{"formula": "Cs2CaScI6", "sg": "P-6m2", "case": "start: r²SCAN", "xc": "G0W0@r2SCAN", "smallest vertical quasi-particle gap at the G₀W₀ level with an r²SCAN reference [eV]": 1.49}
{"formula": "RbGaSb2", "sg": "Cc", "xc": "r2SCAN+rVV10", "heat of formation [eV atom⁻¹]": -0.41}
{"formula": "monoclinic TaSbO₃", "sg": "No. 12", "xc": "r2SCAN+D4", "total magnetic moment per atom [Bohr magnetons per atom]": 0.00}
{"formula": "Na11Ni4Te3O19", "sg": "P1", "xc": "r2SCAN+U", "remark": "the magnetic order is undecided", "total magnetic moment per atom [Bohr magnetons per atom]": 0.03}
{"formula": "matlockite-type barium fluoride bromide", "xc": "HSE06 hybrid DFT", "theoretical direct gap E_g^dir [eV]": 6.10, "expt.": "band gap = 8.3 eV (excitation spectrum threshold)"}
{"formula": "orthorhombic GdRhO₃", "sg": "No. 63", "xc": "r2SCAN meta-GGA", "heat of formation [eV atom⁻¹]": -2.35}
{"formula": "cubic Ba2BiTaO6", "sg": "Fm-3m", "xc": "r2SCANh", "atomic volume [Å^3/atom]": 15.8}
{"formula": "tetragonal platinum monosulfide", "xc": "HSEsol", "total magnetic moment per atom [Bohr magnetons per atom]": 0.00}
{"formula": "CrTiO2(OH)3", "sg": "Cm", "xc": "r2SCAN+rVV10", "heat of formation [eV atom⁻¹]": -2.05}
{"formula": "monoclinic BaIn₂SiS₆", "sg": "No. 9", "xc": "r2SCAN+rVV10", "heat of formation [eV atom⁻¹]": -1.13}
{"formula": "MnFeF6", "sg": "P4/mmm", "xc": "r2SCAN+U", "atomic volume [Å^3/atom]": 14.3}
{"formula": "cubic IrAl₃", "sg": "No. 223", "xc": "DFT (PBE)", "heat of formation [eV atom⁻¹]": -0.60}
{"formula": "orthorhombic NaPd₃Si₂", "sg": "No. 44", "xc": "r2SCAN meta-GGA", "shear elastic modulus [GPa]": 51, "Young's modulus (Y) [GPa]": 134}
{"formula": "CrBe3", "sg": "P63/mmc", "case": "no spin", "xc": "r2SCAN meta-GGA", "atomic volume [Å^3/atom]": 8.8}
{"formula": "tetragonal LiF·2H₂O", "sg": "No. 122", "xc": "evGW0", "theoretical bandgap [eV]": 11.37}
{"formula": "rhombohedral Cs₄CaNi₃F₁₂", "sg": "No. 166", "xc": "r2SCAN meta-GGA", "remark": "the magnetic order is undecided", "highest magnetic moment on any atom [μB]": 1.71, "magnetisation μ_0M [T]": 0.21, "magnetic energy difference ΔE = E_other − E_FM (lowest-energy other order) [meV per magnetic atom]": 0.0}
{"formula": "hexagonal ScReB₄", "sg": "No. 191", "xc": "r2SCAN meta-GGA", "shear elastic modulus [GPa]": 178, "Young's modulus (Y) [GPa]": 436}
{"formula": "NaLi3Au2Bi2", "sg": "Pm", "xc": "HSE06 hybrid DFT", "Heyd–Scuseria–Ernzerhof (HSE06) energy gap E_g [eV]": 0.06}
{"formula": "hexagonal YbCuSi", "sg": "No. 194", "xc": "r2SCAN meta-GGA", "mass density [g/cc]": 7.84, "signed distance to the hull of all other phases (positive above) [meV/atom]": -39, "crystal binding energy relative to isolated atoms [eV atom⁻¹]": 4.10, "D(E_F) [per eV per atom]": 1.58}
{"formula": "hexagonal Fe₆ZnInH₂", "sg": "No. 187", "xc": "r2SCAN meta-GGA", "heat of formation [eV atom⁻¹]": 0.07}
{"formula": "BaSr3MnO5", "sg": "Pmmn", "xc": "r2SCAN+U", "mass density [g/cc]": 5.23}
{"formula": "tetragonal CsNaIn₂Te₄", "sg": "No. 97", "xc": "HSE06 hybrid DFT", "theoretical direct gap E_g^dir [eV]": 2.02}
{"formula": "Fe(SO4)F", "sg": "C2/c", "xc": "r2SCAN+U", "atomic volume [Å^3/atom]": 11.8}
{"formula": "monoclinic hafnium tungstate", "sg": "No. 13", "xc": "r2SCANh", "theoretical bandgap [eV]": 4.66}
{"formula": "tetragonal ZnGaAlTe₄", "sg": "No. 82", "xc": "HSE06 hybrid DFT", "theoretical direct gap E_g^dir [eV]": 2.49}
{"formula": "cubic Rb₂HfI₆", "xc": "HSE06 hybrid DFT", "theoretical bandgap [eV]": 2.96}
{"formula": "orthorhombic ThRhGe", "sg": "No. 62", "xc": "r2SCAN meta-GGA", "mass density [g/cc]": 11.08, "signed distance to the hull of all other phases (positive above) [meV/atom]": 43, "crystal binding energy relative to isolated atoms [eV atom⁻¹]": 6.02, "D(E_F) [per eV per atom]": 0.64}
{"formula": "orthorhombic RuOF", "sg": "No. 31", "xc": "r2SCAN meta-GGA", "highest magnetic moment on any atom [μB]": 0.30, "magnetisation μ_0M [T]": 0.00, "magnetic energy difference ΔE = E_other − E_FM (lowest-energy other order) [meV per magnetic atom]": -26}
{"formula": "tetragonal RbCoZnP₂", "sg": "No. 119", "xc": "r2SCAN meta-GGA", "heat of formation [eV atom⁻¹]": -0.35}
{"formula": "tetragonal Mn₂FeNi", "sg": "No. 123", "xc": "r2SCAN meta-GGA", "highest magnetic moment on any atom [μB]": 3.63, "magnetisation μ_0M [T]": 0.47, "absolute value of the spin polarization at E_F [%]": 81, "magnetic energy difference ΔE = E_other − E_FM (lowest-energy other order) [meV per magnetic atom]": -76}
{"formula": "SrCaSi", "sg": "Pnma", "xc": "r2SCAN meta-GGA", "mass density [g/cc]": 2.85, "signed distance to the hull of all other phases (positive above) [meV/atom]": -21, "crystal binding energy relative to isolated atoms [eV atom⁻¹]": 3.40}
{"formula": "Tl2Ba2Ca2Cu3O10", "sg": "I4/mmm", "xc": "r2SCAN meta-GGA", "atomic volume [Å^3/atom]": 14.1}